Pd4InGaAl4 (No. 12) (uniaxially strained by -2% along [001]) was studied in DFT-r2SCAN, where its computed energy band gap equals 0.00 eV. Within DD-RSH-CAM, BaHfSiO5 (C2/c) is found to have a computed energy band gap of 7.83 eV. CuTl3P2Te2 (No. 115) (at the lattice parameters of CuIn3P2Te2) was studied in DFT-PBEsol, where its computed energy band gap equals 0.00 eV. Within DFT-HSE06, V (Fddd) is found to have a computed energy band gap of 0.00 eV. When V (phase not stated) is measured, the band gap is 0 eV (metallic, no gap). BaCuGaSn2 (No. 107) (at the lattice parameters of BaPtGaSn2) was studied in HISS, where its computed energy band gap equals 0.00 eV. Within optB88-vdW, K2InGaH4 (No. 38) is found to have a computed energy band gap of 0.97 eV. Pb7S5Se2 (No. 160) was studied in HISS, where its computed energy band gap equals 1.62 eV. Within BEEF-vdW, AgZnAsS4 (No. 82) is found to have a computed energy band gap of 1.34 eV. AgC2N3 (Cmcm) was studied in r2SCAN+rVV10, where its computed energy band gap equals 3.03 eV. Within DD-RSH-CAM, SrNbNO2 (I4cm) is found to have a computed energy band gap of 3.60 eV. Experimentally, SrNbNO2 (perovskite, I4/mcm) has a band gap of 1.8 eV (powder, UV-vis diffuse reflectance spectroscopy). Within DFT-HSE06, Cd2Si2As3N (C2) is found to have a computed energy band gap of 0.76 eV. Within DFT-PBEsol, ZrV3 (No. 225) is found to have a computed energy band gap of 0.00 eV. ScRuZn2 (No. 139) (at the lattice parameters of YRuZn2) was studied in DFT-HSE06, where its computed energy band gap equals 0.00 eV. Within DFT-PBEsol, Al2BNP2 (No. 8) (remark: doubtful: the gap is so narrow that the bands may be crossed or inverted) is found to have a computed energy band gap of 0.12 eV. Within GW (G0W0 from HSE06), Mg2Hg2Se3Te (No. 156) (ε_biax = +1% in the (0001) plane) is found to have a computed energy band gap of 1.03 eV. CrP (No. 63) was studied in rev-vdW-DF2, where its computed energy band gap equals 0.00 eV.